HSE06 hybrid DFT predicts that tetragonal ordered CaSn$_{0.5}$Si$_{0.5}$As$_{2}$ in No. 82 has a theoretical VBM–CBM gap of 1.6 eV. r2SCAN meta-GGA predicts that orthorhombic NaTa$_{2}$Se$_{4}$ in No. 44 has a current spin polarization P (majority minus minority) of 0.00 %, a smallest principal plasma frequency of 1.09 eV, an ω$_{p}$ (maximum over directions) of 2.76 eV, a ρλ product of 31.1 10⁻¹⁶ Ω m², a resistivity times electron mean free path along the axis where the product is smallest of 21.7 10⁻¹⁶ Ω m² and a worst-axis ρλ product of 98.4 10⁻¹⁶ Ω m². HSE06 hybrid DFT gives Y2Si2O7 in P21/m a theoretical VBM–CBM gap of 7.1 eV. r2SCAN meta-GGA gives cubic GeTe in Fm-3m a K$_{0}$ of 52 GPa. Measurements on GeTe (R3m) find a bulk modulus of 36.7 GPa (resonant ultrasound spectroscopy at room temperature). r2SCAN meta-GGA gives shandite Co$_{3}$Sn$_{2}$S$_{2}$ a visible light transmission (VLT) at 200 nm film thickness of 0.00 %, a negative of the ratio of the real to the imaginary part of the permittivity at 555 nm of 0.00, a R at 555 nm of 42 % and a reflectance difference between polarizations at 555 nm of 8 points. r2SCAN meta-GGA predicts that orthorhombic TaWB$_{2}$ in No. 38 has a modulus of rigidity (G) of 216 GPa and a Young's modulus (Y) of 532 GPa. r2SCAN+rVV10 predicts that chalcopyrite AgGaTe$_{2}$ has a density of 5.95 g/cm^3, an energy relative to competing phases of -27 meV atom⁻¹ and a cohesive energy per atom of 3.09 eV per atom. When it is measured, the density is 6.05 g/cm³ (chalcopyrite, X-ray) and the cohesive energy is 2.81 eV per atom (heat of atomization). PBEsol, from the optical spectrum predicts that trigonal W$_{2}$C in No. 162 (wavelength: 633, thickness: 10) has a plasma frequency of the conduction electrons of 5.01 eV. r2SCAN meta-GGA gives BaZrSi3O9 in P-6c2 a K$_{0}$ of 109 GPa. r2SCAN meta-GGA predicts that the (10-10) surface of Ta5Ge3B in P63/mcm has a WF of 4.6 eV. r2SCAN meta-GGA gives a (101) slab of tetragonal Fe$_{4}$CoAl in No. 123 a WF of 4.1 eV. r2SCAN meta-GGA predicts that a (10-10) slab of hexagonal ordered Hf$_{0.125}$Zr$_{0.875}$ in No. 187 has a surface energy of 1.8 J m⁻². derived from AMSET without the carriers' screening of phonons (r2SCAN's bands fitted to HSE06's, with spin-orbit coupling), and from the phonons' Boltzmann equation (r2SCAN+rVV10) predicts that Cd4Se3S in Pmn21 has a peak n-type ZT at 900 K with the lattice thermal conductivity scaled from 300 K of 0.308. r2SCAN+rVV10, for the best-conducting or the mean polarisation gives Ca6Bi3O in Cmc21 (remark: above a zero of ε1 at 0.84 eV that is too damped to count) a lowest plasmon resonance energy (max-conductivity or avg. polarization) of 11.30 eV. r2SCAN meta-GGA gives RbCu2TaSe4 in Ama2 a κ$_{L}$ along a at room temperature (BTE, r2SCAN) of 0.40 W m-1 K-1, a phonon thermal conductivity along b at room temperature from r²SCAN Boltzmann transport calculations of 0.22 W m-1 K-1, a c-axis κ$_{lat}$ at room temperature from first-principles Boltzmann transport (r²SCAN) of 0.77 W m-1 K-1, a mean free path above which phonons carry half of the heat at room temperature (Boltzmann transport, r²SCAN) of 10.0 nm, an isotope-pure κ$_{ph}$ at room temperature, averaged over directions (BTE, r2SCAN) of 0.47 W m-1 K-1 and a four-phonon contribution to the total scattering rate of heat-carrying phonons at room temperature (BTE, r2SCAN) of 24.1 %. HSE06 with spin-orbit coupling where it matters, averaged at 300 K predicts that monoclinic Ga$_{2}$Se$_{5}$ in No. 12 has a HSE06 mean hole effective mass m$_{h}$* of 0.47 mₑ. r2SCAN+rVV10 predicts that orthorhombic Rb$_{2}$Pd$_{3}$S$_{4}$ in No. 69 has a density of 4.73 g/cm^3, an energy relative to competing phases of -47 meV atom⁻¹ and a cohesive energy per atom of 3.87 eV per atom. HSE06 hybrid DFT predicts that rhombohedral ordered Mg$_{0.5}$Cd$_{0.5}$Br$_{2}$ in No. 166 has a theoretical VBM–CBM gap of 4.5 eV. r2SCAN meta-GGA gives tetragonal GdZrCo$_{4}$B$_{4}$ in No. 123 a modulus of rigidity (G) of 128 GPa and a Young's modulus (Y) of 313 GPa. r2SCAN meta-GGA predicts that VAu5 in Cmmm has a net magnetic moment μ of 0.0 μB/atom. r2SCAN meta-GGA predicts that a (010) slab of orthorhombic BaMg$_{5}$Al$_{2}$ in No. 71 has a WF of 3.3 eV. r2SCAN+U predicts that triclinic ordered Ba$_{0.75}$Sr$_{0.25}$MoO$_{4}$ in No. 1 has a density of 4.86 g/cm^3 and an energy relative to competing phases of 5 meV atom⁻¹. r2SCAN meta-GGA predicts that monoclinic Zn$_{4}$V$_{2}$O$_{9}$ in No. 4 (remark: without LO-TO splitting) has a maximum zone-center phonon frequency (no LO-TO splitting) of 971 1/cm. G₀W₀@r2SCAN gives monoclinic KTa$_{2}$Se$_{4}$ in No. 6 an inelastic lifetime τ of 2 eV electrons in the G0W0 approximation of 3.1 fs, a mean free path for inelastic scattering of 2 eV electrons at the G0W0 level of 1.0 nm, a mean free path for inelastic scattering of 5 eV electrons at the G0W0 level of 0.7 nm, a τ$_{h}$ at 2 eV (G₀W₀) of 3.8 fs and a G0W0 hole inelastic mean free path at 2 eV of 1.14 nm.